First-principles data

| Formula | Symmetry | Case | Method | Remark | Result | measured |
|---|---|---|---|---|---|---|
| 1T-hafnium(IV) telluride | - | - | rev-vdW-DF2 | - | compression modulus 29 GPa | - |
| HgInGaTe4 | C2 | - | PET-MAD-S 1.6+D3(BJ) (machine-learned potential) | - | volume per atom 33.2 Å^3/atom | - |
| SnO2 | P3221 | - | PBE | - | volume per atom 18.3 Å^3/atom | SnO2 (P42/mnm): volume 11.92 Å³/atom (diffraction) |
| HfTi3O8 | C2/m | +0.75% uniaxial deformation along [001] | GFN1-xTB (tight binding) | - | volume per atom 9.7 Å^3/atom | - |
| Fe4Co3Mn | Cmmm | - | PBE | - | total magnetic moment per atom 2.19 μ_B/atom | - |
| pyrochlore yttrium digermanate | - | +2.4% uniaxial deformation along [111] | PET-MAD-S 1.6 (machine-learned potential) | - | energy relative to the unstrained structure 5.777 meV per atom; uniaxial stress (+ tensile, − compressive) 6.831 GPa | - |
| In2BiBr | Imm2 | ε_biax = +0.75% in the (001) plane | PET-OMat-S (machine-learned potential) | doubtful: it relaxed to a cell whose proportions differ from the given one's by over 8% | volume per atom 32.7 Å^3/atom | - |
| Rb2Ge2Cl3I3 | Pmmm | - | PET-OMat-S (machine-learned potential) | - | compression modulus 21 GPa | - |